tetragonal Zr₄TiHfSi₄ (#83) (-1% biaxial strain in the (001) plane) was studied in HSE, where its N(E) within ~0.2 eV of E_F equals 0.614 states/eV per atom, its energy relative to the unstrained structure equals 3.616 meV atom⁻¹ and its average in-plane normal stress (+ tensile, − compressive) equals -3.068 GPa.
Within r2SCAN+rVV10, tetragonal AgCo₂Ti₂ (#127) is found to have a mean atomic volume of 13.6 Å³/atom.
Within vdW-DF-cx, orthorhombic Ir₃Pd₃PtFe (#25) is found to have a magnetic moment per atom of 0.43 Bohr magnetons per atom.
cubic TaP (#225) was studied in SOGGA11, where its calculated E_g equals 0.00 eV. In experiments on TaP (I41md), the band gap is 0 eV (metallic, no gap).
Within PET-OMat-S (machine-learned potential), tetragonal MnN (#139) (+2% biaxial strain in the (001) plane) is found to have an energy relative to the unstrained structure of 4.988 meV atom⁻¹ and an average in-plane normal stress (+ tensile, − compressive) of 3.792 GPa.
Within GGA-PBEsol, trigonal CoIrRu₄ (#156) (-1.6% uniaxial strain along [11-20]) is found to have a N(E) within ~0.2 eV of E_F of 0.883 states/eV per atom, a spin polarization around the Fermi energy of -3.59 %, a largest atomic spin magnetic moment of 1.239 μB, an energy relative to the unstrained structure of 5.785 meV atom⁻¹ and a σ (uniaxial, tension positive) of -8.931 GPa.
tetragonal Fe₂SmC₂ (#139) (+3% biaxial strain in the (100) plane) was studied in GGA-PBEsol, where its calculated E_g equals 0.00 eV.
CoCuAl5 (R3m) was studied in EAM (force field) (remark: doubtful: it relaxed to a cell whose proportions differ from the given one's by over 8%), where its mean atomic volume equals 15.2 Å³/atom.
Within GGA-PBEsol, monoclinic Sn₂Cu₂AgAu₂ (#12) is found to have a mean atomic volume of 17.8 Å³/atom.
monoclinic W₄S₄Te₃Se (#8) (-2.4% uniaxial strain along [010]) was studied in rev-vdW-DF2, where its energy relative to the unstrained structure equals 7.634 meV atom⁻¹ and its σ (uniaxial, tension positive) equals -4.815 GPa.
Within HLE16, hexagonal SnS₂ (#187) is found to have a calculated direct band gap of 1.084 eV. Experiment gives SnS2 (P-3m1) a smallest direct gap of 2.88 eV (optical measurement).
trigonal Ti₂Hf₂SSe₇ (#156) was studied in r2SCAN+rVV10, where its N(E) within ~0.4 eV of E_F equals 0.194 states/eV per atom.
tetragonal Ag₃Ni₁₂Co (#123) was studied in HSE (remark: doubtful: the cells may be in different spin or electronic states, so their differences needn't come from the stated change), where its N(E) within ~0.4 eV of E_F equals 0.474 states/eV per atom, its spin polarization around the Fermi energy equals -54.86 % and its largest atomic spin magnetic moment equals 2.284 μB.
Within GGA-PBEsol, Hf6CoSe2 (P-62m) (+0.8% uniaxial strain along [1-100]) is found to have a mean atomic volume of 18.3 Å³/atom.
Within HSE06+D3, orthorhombic C₆H₁₁NO₂ (#33) (at 6 GPa) is found to have an electron band mass of 1.77 mₑ.
Within SevenNet-l3i5 (machine-learned potential), hcp Li is found to have a mean atomic volume of 20.1 Å³/atom. In experiments on it, the volume is 21.34 Å³/atom (78 K, diffraction).